First-principles data

According to DFT (PBEsol), trigonal TaOsAgO6 (P312) (biaxially strained by -1% in the (0001) plane) has an average volume per atom of 12 Å³/atom.
According to DFT (r2SCAN), rhombohedral CaPd4O8 (R-3m) (biaxially strained by -1.5% in the (0001) plane) has a calculated electronic band gap of 0.0 eV.
According to DFT (PBEsol), tetragonal GdCo2Ge2 (I4/mmm) (applied [001]–[100] shear of +4.5%) has a density of states N(E) averaged over approximately E_F ± 0.4 eV of 0.732 states/eV per atom, an E_strained − E_unstrained of 8.974 meV/atom and a shear stress of 4.166 GPa.
At the hybrid DFT (HSE06) level, triclinic CuMnO2 (P-1) shows a longest Mn bond length in the first coordination shell of 1.926 Å.
According to DFT (r2SCAN), cubic Zr4Rh4SbAs3 (P-43m) (-2.25% strain applied along the [001] axis) has an average volume per atom of 19 Å³/atom.
At the MACE-MPA-0 (machine-learned potential) level, trigonal Ta2W3C2N3 (P3m1) shows a bulk modulus B of 312 GPa.
In the lab, unstrained Ti3Cu4 (I4/mmm) shows a volume of 13.86 Å³/atom (diffraction). According to PET-OMat-S (machine-learned potential), Ti3Cu4 (I4/mmm) (+0.75% uniaxial strain along [110]) has an average volume per atom of 14 Å³/atom.
According to r2SCAN+SOC, hexagonal ZrGe2 (P6222) has a formation energy from the elements of -0.5 eV per atom.
At the hybrid DFT (HSE06) level, KLi2IrH6 (P-3m1) shows an average volume per atom of 13 Å³/atom.
According to PET-OMat-S (machine-learned potential), NbCr6Mo (P4/mmm) has an average volume per atom of 13 Å³/atom.
According to r2SCAN+rVV10, triclinic C6H12N2PdS4 (P-1) (at a pressure of 3 GPa) (remark: doubtful) has a conduction-band effective mass of 2.88 m₀.
At the DFT (PBEsol) level, PbHg2ZnTe4 (R3m) shows an average volume per atom of 35 Å³/atom.
According to mTASK, tetragonal Cs3MnO4 (I-42m) (constrained to the Cs3ReO4 lattice) (remark: doubtful) has an orientationally averaged effective hole mass (harmonic average) of 7.981 m₀.
Experiment gives unstrained YSi2 (P6/mmm) a volume of 17.71 Å³/atom (diffraction). According to SevenNet-l3i5 (machine-learned potential), hexagonal YSi2 (P6/mmm) (+2% strain applied along the [0001] axis) has an average volume per atom of 19 Å³/atom.
Measurements on unstrained TaP (I41md) find a density of 11.1 g/cm³ (given as specific gravity). Measurements on unstrained TaP (body-centred tetragonal, non-centrosymmetric, I41md) find a = 3.32, c = 11.34 Å (single crystal, 300 K, x-ray diffraction). At the DFT (r2SCAN) level, tetragonal TaP (I41md) (-2% strain applied along the [001] axis) shows an a of 3.338 Å, a c of 11.19 Å, a mass density of 11.29 g/cm³, an average nearest-neighbour interatomic distance of 2.512 Å, a smallest first-neighbour distance of tantalum of 2.512 Å and a longest Ta bond length in the first coordination shell of 2.533 Å.
At the mTASK level, NiRu7 (P-6m2) (-1.5% biaxial strain in the (10-10) plane) shows a reflectivity R(λ = 589 nm) of 67.68 %, a refractive index at 589 nm of 4.824, an optical constant k at λ = 589 nm of 5.077, a refractive index at 193 nm of 0.808 and an optical constant k at λ = 193 nm of 2.798.
At the EAM (force field) level, CoPtCu5 (R3m) (+2.4% biaxial strain in the (0001) plane) shows an E_strained − E_unstrained of 10.09 meV/atom and an average in-plane normal stress (+ tensile, − compressive) of 5.172 GPa.
At the hybrid DFT (HSE06) level, trigonal In2Al4N3As3 (P3m1) shows a density of states N(E) averaged over approximately E_F ± 0.4 eV of 0.046 states/eV per atom.
According to DFT (PBEsol), cubic EuHg (Pm-3m) (input space group Pnma, No. 62) has a formation energy from the elements of -0.6 eV per atom.
According to OFR2, CaIrGaSn (Cmc21) (remark: doubtful: it includes the strain energy of another functional's geometry) has a formation energy from the elements of -0.6 eV per atom.
According to r2SCAN+rVV10, orthorhombic C6H2Br2N2O (P212121) (at a pressure of 1 GPa) (remark: doubtful) has an orientationally averaged effective hole mass (harmonic average) of 5.462 m₀.
According to hybrid DFT (HSE06), rhombohedral CsBiSSe (R3m) (biaxially strained by -1.6% in the (0001) plane) (remark: doubtful) has an orientationally averaged effective hole mass (harmonic average) of 0.647 m₀.
At the LDA (VWN) level, hexagonal ScTe (P63/mmc) shows a density of states N(E) averaged over approximately E_F ± 0.2 eV of 0.622 states/eV per atom.
At the hybrid DFT (HSE06) level, orthorhombic MoS3 (Cmcm) shows a calculated electronic band gap of 0.0 eV.